YCuSn (space group P63mc) was studied in r²SCAN, where its phonon-limited resistivity at 300 K along the most conductive direction (r2SCAN) equals 19.52 μΩ-cm, its r2SCAN electrical resistivity anisotropy ratio (max/min) equals 3.10, its Ziman resistivity ρ<sub>e</sub>-ph at T = 77 K (r²SCAN) equals 4.23 μΩ-cm, its r2SCAN relative temperature coefficient of the electron-phonon resistivity, d(ln ρ)/dT, at 300 K equals 0.356 % per K, its electron transport lifetime τ<sub>tr</sub> at 300 K (Drude model, r2SCAN) equals 52.0 fs and its plasma energy ħω_p (r2SCAN) equals 1.93 eV.

Within r²SCAN, Dy<sub>2</sub>CdGe<sub>2</sub> (space group P4/mbm) is found to have a phonon-limited resistivity at 300 K along the most conductive direction (r2SCAN) of 34.57 μΩ-cm, a r2SCAN electrical resistivity anisotropy ratio (max/min) of 1.31, a Ziman resistivity ρ<sub>e</sub>-ph at T = 77 K (r²SCAN) of 7.47 μΩ-cm, a r2SCAN relative temperature coefficient of the electron-phonon resistivity, d(ln ρ)/dT, at 300 K of 0.352 % per K, an electron transport lifetime τ<sub>tr</sub> at 300 K (Drude model, r2SCAN) of 13.3 fs and a plasma energy ħω_p (r2SCAN) of 3.00 eV.

As measured, ZrN (Fm-3m) has a plasma energy of 8.08 eV (film, Drude-Lorentz fit to a published dielectric function). rock-salt ZrN was studied in r²SCAN, where its phonon-limited resistivity at 300 K along the most conductive direction (r2SCAN) equals 14.45 μΩ-cm, its r2SCAN electrical resistivity anisotropy ratio (max/min) equals 1.00, its resistivity due to phonon scattering at 77 K, calculated with Ziman's formula equals 1.39 μΩ-cm, its r2SCAN relative temperature coefficient of the electron-phonon resistivity, d(ln ρ)/dT, at 300 K equals 0.421 % per K, its electron transport lifetime τ<sub>tr</sub> at 300 K (Drude model, r2SCAN) equals 4.3 fs and its plasma energy ħω_p (r2SCAN) equals 8.90 eV.

Within r²SCAN, Li<sub>6</sub>Pd<sub>5</sub>As (space group C2/m) is found to have a phonon-limited resistivity at 300 K along the most conductive direction (r2SCAN) of 7.49 μΩ-cm, a r2SCAN electrical resistivity anisotropy ratio (max/min) of 13.58, a Ziman resistivity ρ<sub>e</sub>-ph at T = 77 K (r²SCAN) of 2.33 μΩ-cm, a r2SCAN relative temperature coefficient of the electron-phonon resistivity, d(ln ρ)/dT, at 300 K of 0.366 % per K, an electron transport lifetime τ<sub>tr</sub> at 300 K (Drude model, r2SCAN) of 25.8 fs and a plasma energy ħω_p (r2SCAN) of 3.74 eV.

Within r²SCAN, TbScGeSiH<sub>2</sub> (space group Amm2) is found to have a phonon-limited resistivity at 300 K along the most conductive direction (r2SCAN) of 19.57 μΩ-cm, a r2SCAN electrical resistivity anisotropy ratio (max/min) of 2.09, a Ziman resistivity ρ<sub>e</sub>-ph at T = 77 K (r²SCAN) of 3.77 μΩ-cm, a temperature coefficient of the phonon-limited resistivity at 300 K of 0.420 % per K, an electron transport lifetime τ<sub>tr</sub> at 300 K (Drude model, r2SCAN) of 16.3 fs and a plasma energy ħω_p (r2SCAN) of 3.27 eV.

Within r²SCAN, Ni<sub>3</sub>In<sub>2</sub>Ga (space group P-6m2) is found to have a phonon-limited resistivity at 300 K along the most conductive direction (r2SCAN) of 3.55 μΩ-cm, a r2SCAN electrical resistivity anisotropy ratio (max/min) of 7.54, a Ziman resistivity ρ<sub>e</sub>-ph at T = 77 K (r²SCAN) of 1.34 μΩ-cm, a r2SCAN relative temperature coefficient of the electron-phonon resistivity, d(ln ρ)/dT, at 300 K of 0.361 % per K, an electron transport lifetime τ<sub>tr</sub> at 300 K (Drude model, r2SCAN) of 20.7 fs and a plasma energy ħω_p (r2SCAN) of 5.29 eV.

Within r²SCAN, Hf<sub>4</sub>Si<sub>3</sub>AsTe<sub>4</sub> (space group P-42m) is found to have a phonon-limited resistivity at 300 K along the most conductive direction (r2SCAN) of 12.12 μΩ-cm, a r2SCAN electrical resistivity anisotropy ratio (max/min) of 22.67, a Ziman resistivity ρ<sub>e</sub>-ph at T = 77 K (r²SCAN) of 2.24 μΩ-cm, a r2SCAN relative temperature coefficient of the electron-phonon resistivity, d(ln ρ)/dT, at 300 K of 0.387 % per K, an electron transport lifetime τ<sub>tr</sub> at 300 K (Drude model, r2SCAN) of 24.5 fs and a plasma energy ħω_p (r2SCAN) of 3.35 eV.

Within r²SCAN, CaTaN<sub>2</sub> (space group R-3m) is found to have a phonon-limited resistivity at 300 K along the most conductive direction (r2SCAN) of 52.00 μΩ-cm, a r2SCAN electrical resistivity anisotropy ratio (max/min) of 1.85, a Ziman resistivity ρ<sub>e</sub>-ph at T = 77 K (r²SCAN) of 10.25 μΩ-cm, a r2SCAN relative temperature coefficient of the electron-phonon resistivity, d(ln ρ)/dT, at 300 K of 0.389 % per K, an electron transport lifetime τ<sub>tr</sub> at 300 K (Drude model, r2SCAN) of 2.8 fs and a plasma energy ħω_p (r2SCAN) of 5.35 eV.

Within r²SCAN, ScNb2B6 (space group P6/mmm) is found to have a phonon-limited resistivity at 300 K along the most conductive direction (r2SCAN) of 7.51 μΩ-cm, a r2SCAN electrical resistivity anisotropy ratio (max/min) of 1.18, a Ziman resistivity ρ<sub>e</sub>-ph at T = 77 K (r²SCAN) of 0.51 μΩ-cm, a r2SCAN relative temperature coefficient of the electron-phonon resistivity, d(ln ρ)/dT, at 300 K of 0.487 % per K, an electron transport lifetime τ<sub>tr</sub> at 300 K (Drude model, r2SCAN) of 16.9 fs and a plasma energy ħω_p (r2SCAN) of 6.04 eV.

Ho1 Ni2 Si2 (space group I4/mmm) was studied in r²SCAN, where its phonon-limited resistivity at 300 K along the most conductive direction (r2SCAN) equals 12.06 μΩ-cm, its r2SCAN electrical resistivity anisotropy ratio (max/min) equals 1.78, its Ziman resistivity ρ<sub>e</sub>-ph at T = 77 K (r²SCAN) equals 2.41 μΩ-cm, its temperature coefficient of the phonon-limited resistivity at 300 K equals 0.379 % per K, its electron transport lifetime τ<sub>tr</sub> at 300 K (Drude model, r2SCAN) equals 10.8 fs and its plasma energy ħω_p (r2SCAN) equals 5.15 eV.

HfZrN2 (space group R-3m) was studied in r²SCAN, where its phonon-limited resistivity at 300 K along the most conductive direction (r2SCAN) equals 17.71 μΩ-cm, its r2SCAN electrical resistivity anisotropy ratio (max/min) equals 1.22, its Ziman resistivity ρ<sub>e</sub>-ph at T = 77 K (r²SCAN) equals 2.25 μΩ-cm, its r2SCAN relative temperature coefficient of the electron-phonon resistivity, d(ln ρ)/dT, at 300 K equals 0.409 % per K, its electron transport lifetime τ<sub>tr</sub> at 300 K (Drude model, r2SCAN) equals 4.2 fs and its plasma energy ħω_p (r2SCAN) equals 7.88 eV.

Within r²SCAN, Ni<sub>6</sub>Be<sub>5</sub>Zn<sub>3</sub> (space group P4/mmm) is found to have a phonon-limited resistivity at 300 K along the most conductive direction (r2SCAN) of 6.62 μΩ-cm, a r2SCAN electrical resistivity anisotropy ratio (max/min) of 1.02, a resistivity due to phonon scattering at 77 K, calculated with Ziman's formula of 0.79 μΩ-cm, a r2SCAN relative temperature coefficient of the electron-phonon resistivity, d(ln ρ)/dT, at 300 K of 0.403 % per K, an electron transport lifetime τ<sub>tr</sub> at 300 K (Drude model, r2SCAN) of 21.4 fs and a plasma energy ħω_p (r2SCAN) of 5.86 eV.

Within r²SCAN, Ni<sub>3</sub>Be<sub>4</sub>Si<sub>2</sub> (space group R3m) is found to have a phonon-limited resistivity at 300 K along the most conductive direction (r2SCAN) of 8.72 μΩ-cm, a r2SCAN electrical resistivity anisotropy ratio (max/min) of 1.57, a Ziman resistivity ρ<sub>e</sub>-ph at T = 77 K (r²SCAN) of 0.94 μΩ-cm, a r2SCAN relative temperature coefficient of the electron-phonon resistivity, d(ln ρ)/dT, at 300 K of 0.433 % per K, an electron transport lifetime τ<sub>tr</sub> at 300 K (Drude model, r2SCAN) of 14.6 fs and a plasma energy ħω_p (r2SCAN) of 5.80 eV.

PdPtHg<sub>2</sub> (space group I4/mmm) was studied in r²SCAN, where its phonon-limited resistivity at 300 K along the most conductive direction (r2SCAN) equals 2.60 μΩ-cm, its r2SCAN electrical resistivity anisotropy ratio (max/min) equals 2.34, its resistivity due to phonon scattering at 77 K, calculated with Ziman's formula equals 0.91 μΩ-cm, its r2SCAN relative temperature coefficient of the electron-phonon resistivity, d(ln ρ)/dT, at 300 K equals 0.342 % per K, its electron transport lifetime τ<sub>tr</sub> at 300 K (Drude model, r2SCAN) equals 25.3 fs and its plasma energy ħω_p (r2SCAN) equals 6.77 eV.

Ca3N (space group P-3m1) was studied in r²SCAN, where its phonon-limited resistivity at 300 K along the most conductive direction (r2SCAN) equals 5.77 μΩ-cm, its r2SCAN electrical resistivity anisotropy ratio (max/min) equals 53.78, its Ziman resistivity ρ<sub>e</sub>-ph at T = 77 K (r²SCAN) equals 1.17 μΩ-cm, its r2SCAN relative temperature coefficient of the electron-phonon resistivity, d(ln ρ)/dT, at 300 K equals 0.379 % per K, its electron transport lifetime τ<sub>tr</sub> at 300 K (Drude model, r2SCAN) equals 80.9 fs and its plasma energy ħω_p (r2SCAN) equals 2.66 eV.

Within r²SCAN, Ti<sub>6</sub>ReN<sub>4</sub> (space group I4/mmm) is found to have a phonon-limited resistivity at 300 K along the most conductive direction (r2SCAN) of 23.14 μΩ-cm, a r2SCAN electrical resistivity anisotropy ratio (max/min) of 3.58, a Ziman resistivity ρ<sub>e</sub>-ph at T = 77 K (r²SCAN) of 2.29 μΩ-cm, a r2SCAN relative temperature coefficient of the electron-phonon resistivity, d(ln ρ)/dT, at 300 K of 0.435 % per K, an electron transport lifetime τ<sub>tr</sub> at 300 K (Drude model, r2SCAN) of 8.4 fs and a plasma energy ħω_p (r2SCAN) of 4.37 eV.

Within r²SCAN, Cu3Sn2Sb (space group P63/mmc) is found to have a phonon-limited resistivity at 300 K along the most conductive direction (r2SCAN) of 9.29 μΩ-cm, a r2SCAN electrical resistivity anisotropy ratio (max/min) of 1.38, a Ziman resistivity ρ<sub>e</sub>-ph at T = 77 K (r²SCAN) of 2.05 μΩ-cm, a r2SCAN relative temperature coefficient of the electron-phonon resistivity, d(ln ρ)/dT, at 300 K of 0.347 % per K, an electron transport lifetime τ<sub>tr</sub> at 300 K (Drude model, r2SCAN) of 8.6 fs and a plasma energy ħω_p (r2SCAN) of 7.47 eV.

LuSc2N2 (space group P-3m1) was studied in r²SCAN, where its phonon-limited resistivity at 300 K along the most conductive direction (r2SCAN) equals 14.74 μΩ-cm, its r2SCAN electrical resistivity anisotropy ratio (max/min) equals 5.65, its resistivity due to phonon scattering at 77 K, calculated with Ziman's formula equals 1.34 μΩ-cm, its r2SCAN relative temperature coefficient of the electron-phonon resistivity, d(ln ρ)/dT, at 300 K equals 0.456 % per K, its electron transport lifetime τ<sub>tr</sub> at 300 K (Drude model, r2SCAN) equals 21.5 fs and its plasma energy ħω_p (r2SCAN) equals 3.35 eV.

BeNbTe (space group Cmcm) was studied in r²SCAN, where its phonon-limited resistivity at 300 K along the most conductive direction (r2SCAN) equals 37.45 μΩ-cm, its r2SCAN electrical resistivity anisotropy ratio (max/min) equals 4.94, its Ziman resistivity ρ<sub>e</sub>-ph at T = 77 K (r²SCAN) equals 10.22 μΩ-cm, its r2SCAN relative temperature coefficient of the electron-phonon resistivity, d(ln ρ)/dT, at 300 K equals 0.367 % per K, its electron transport lifetime τ<sub>tr</sub> at 300 K (Drude model, r2SCAN) equals 5.9 fs and its plasma energy ħω_p (r2SCAN) equals 3.71 eV.

Within r²SCAN, Zr<sub>5</sub>ReOs<sub>4</sub> (space group R-3m) is found to have a phonon-limited resistivity at 300 K along the most conductive direction (r2SCAN) of 3.13 μΩ-cm, a r2SCAN electrical resistivity anisotropy ratio (max/min) of 1.12, a Ziman resistivity ρ<sub>e</sub>-ph at T = 77 K (r²SCAN) of 0.47 μΩ-cm, a r2SCAN relative temperature coefficient of the electron-phonon resistivity, d(ln ρ)/dT, at 300 K of 0.366 % per K, an electron transport lifetime τ<sub>tr</sub> at 300 K (Drude model, r2SCAN) of 52.6 fs and a plasma energy ħω_p (r2SCAN) of 5.36 eV.

hexagonal WC (space group P-6m2) was studied in r²SCAN, where its phonon-limited resistivity at 300 K along the most conductive direction (r2SCAN) equals 12.70 μΩ-cm, its r2SCAN electrical resistivity anisotropy ratio (max/min) equals 1.01, its Ziman resistivity ρ<sub>e</sub>-ph at T = 77 K (r²SCAN) equals 0.82 μΩ-cm, its r2SCAN relative temperature coefficient of the electron-phonon resistivity, d(ln ρ)/dT, at 300 K equals 0.527 % per K, its electron transport lifetime τ<sub>tr</sub> at 300 K (Drude model, r2SCAN) equals 39.0 fs and its plasma energy ħω_p (r2SCAN) equals 3.13 eV.

ZrNb<sub>3</sub>O (space group P4/nmm) was studied in r²SCAN, where its phonon-limited resistivity at 300 K along the most conductive direction (r2SCAN) equals 21.57 μΩ-cm, its r2SCAN electrical resistivity anisotropy ratio (max/min) equals 16.16, its Ziman resistivity ρ<sub>e</sub>-ph at T = 77 K (r²SCAN) equals 4.79 μΩ-cm, its r2SCAN relative temperature coefficient of the electron-phonon resistivity, d(ln ρ)/dT, at 300 K equals 0.365 % per K, its electron transport lifetime τ<sub>tr</sub> at 300 K (Drude model, r2SCAN) equals 4.7 fs and its plasma energy ħω_p (r2SCAN) equals 5.76 eV.

Within r²SCAN, SrGaSn (space group P3m1) is found to have a phonon-limited resistivity at 300 K along the most conductive direction (r2SCAN) of 76.91 μΩ-cm, a r2SCAN electrical resistivity anisotropy ratio (max/min) of 1.11, a Ziman resistivity ρ<sub>e</sub>-ph at T = 77 K (r²SCAN) of 17.91 μΩ-cm, a r2SCAN relative temperature coefficient of the electron-phonon resistivity, d(ln ρ)/dT, at 300 K of 0.340 % per K, an electron transport lifetime τ<sub>tr</sub> at 300 K (Drude model, r2SCAN) of 4.6 fs and a plasma energy ħω_p (r2SCAN) of 3.64 eV.

Dy<sub>2</sub>MgGe<sub>2</sub> (space group P4/mbm) was studied in r²SCAN, where its phonon-limited resistivity at 300 K along the most conductive direction (r2SCAN) equals 26.15 μΩ-cm, its r2SCAN electrical resistivity anisotropy ratio (max/min) equals 1.73, its Ziman resistivity ρ<sub>e</sub>-ph at T = 77 K (r²SCAN) equals 5.85 μΩ-cm, its r2SCAN relative temperature coefficient of the electron-phonon resistivity, d(ln ρ)/dT, at 300 K equals 0.359 % per K, its Drude scattering time τ at 300 K equals 18.2 fs and its plasma energy ħω_p (r2SCAN) equals 2.72 eV.